[DD-RSH-CAM] Br6PtSr (#166): calculated min. direct gap = 2.482 eV
[HSE06] YWN3 (C2/m): calculated min. direct gap = 1.474 eV
[PBE0] Al10MgO16 (#160), uniaxially strained by +0.8% along [1-100]: calculated min. direct gap = 7.431 eV
[HLE17] ordered K1.5Na0.5AuAs (#6), under 2 GPa pressure: calculated min. direct gap = 1.613 eV
[DD-RSH-CAM] Pb2ZrSnO6 (Pmm2): calculated min. direct gap = 4.611 eV
[DD-r²SCANH] tetragonal F2Mg, (110)-plane biaxial strain: +3%: calculated min. direct gap = 13.29 eV; vs experiment: unstrained F2Mg (P42/mnm): optical gap = 11.8 eV (single crystal)
[r²SCAN0] LiLuTe2 (#166): calculated min. direct gap = 4.106 eV
[HSE06] PtS8Sn2Zr (#156): calculated min. direct gap = 2.066 eV
[LDA] ordered Sr0.5Ca0.5O (#166), (0001)-plane biaxial strain: +2%: calculated min. direct gap = 3.508 eV
[TM] C3H9ClSn (#11): calculated min. direct gap = 4.774 eV
[HSE06] Ag3SO3F3 (R3): calculated min. direct gap = 1.804 eV
[HSE06] ClFH4Na6 (#12): calculated min. direct gap = 4.981 eV
[LDA] PtSeO4 (Cmcm), at 5 GPa: calculated min. direct gap = 0.713 eV
[MGGAC] tetragonal urea (CH4N2O): calculated min. direct gap = 6.163 eV; vs experiment: optical gap = 6.18 eV (optical data)
[sX-LDA] As2Cd (#98), (110)-plane biaxial strain: +1%: calculated min. direct gap = 1.108 eV, median photon energy hν for optical transitions = 3.260 eV
[HSE06] Si7Ge2Sn5 (R3m), at 3 GPa: calculated min. direct gap = 0.509 eV
[evGW@r²SCAN] HgI (#139), under 1 GPa pressure: calculated min. direct gap = 3.176 eV
[B3PW91] ordered Cd0.2Zn0.8Se0.6Te0.4 (#8): calculated min. direct gap = 1.895 eV
[TASK] LiO6ScSn2 (#146): calculated min. direct gap = 4.253 eV
[B1WC] BiGeTe3 (#148), in the unit cell of GeSbTe3: calculated min. direct gap = 0.724 eV
[HSE06+D3] CH3F2NOS (P-1), +2% biaxial strain in the (100) plane, other dimensions held: calculated min. direct gap = 7.007 eV, E_strain = -0.061 meV atom⁻¹, mean in-plane stress (negative in compression) = 0.374 GPa
[r²SCAN0] ordered Ca3Mo0.5W0.5O6 (#148), uniaxially strained by +2% along [11-20]: calculated min. direct gap = 5.142 eV
[LC-ωPBE] RbLiHgTe2 (I-4m2), on the lattice of CsLiHgTe2: calculated min. direct gap = 5.792 eV
[HSE06] ordered Mg0.25Hg0.75Te0.25Se0.75 (#8): calculated min. direct gap = 0.410 eV
[GW (G0W0@r²SCAN)] AuBr2I3Tl2 (#2): calculated min. direct gap = 1.168 eV
[HSE06] 2H-NiO3Sr, under 9 GPa pressure: calculated min. direct gap = 3.192 eV, median photon energy hν for optical transitions = 5.587 eV
[vdW-DF3-opt1] Ba4Hf3O10 (#139): calculated min. direct gap = 3.798 eV
[r²SCAN+rVV10] HgSe (#62): calculated min. direct gap = 1.602 eV; vs experiment: HgSe (F-43m): band gap = 0.0 eV (zero-gap material)
[HSE06] Bi2GeTe4 (#119): calculated min. direct gap = 0.207 eV; vs experiment: Bi2GeTe4 (R-3m): band gap = 0.2 eV (0 K)
[r2SCAN] CaTiGe2O7 (C2): calculated min. direct gap = 3.648 eV
[PBEsol] O2Ti-B, sheared by +4.5% between the [001] and [010] axes: calculated min. direct gap = 2.956 eV; vs experiment: unstrained O2Ti (anatase, I41/amd): smallest direct gap = 3.5 eV
[HSE06] AlFeGa (#107), under 2 GPa pressure: calculated min. direct gap = 1.515 eV